Simulation summary

InSbSe₃ (space group R3m, #160), at 8 GPa by r2SCAN meta-GGA -> density of states within about 0.2 eV of the Fermi energy 0.337 states/eV per atom
Ba₂ZrTiO₆ (space group Fm-3m, #225) by r2SCAN meta-GGA (remark: doubtful) -> hole effective mass m_h* harmonically averaged over directions 1.242 m0
CuZn₂O₃ (space group P3m1, #156) by MACE-MPA-0 (machine-learned potential) -> VRH shear modulus G 28.64 GPa, isotropic Young's modulus in the Voigt–Reuss–Hill (VRH) scheme 79.73 GPa, elastic constant C11 182.2 GPa, elastic constant C12 106.6 GPa, elastic constant C13 85.61 GPa, elastic constant C33 188.7 GPa
demicheleite-(Cl) (bismuth thiochloride), -4.5% uniaxial strain along [010] by HSE06@PBE -> calculated minimum direct energy gap 2.726 eV; vs measured: unstrained BiSCl (Pnma): band gap 1.89 eV (experimental value quoted from Springer Materials)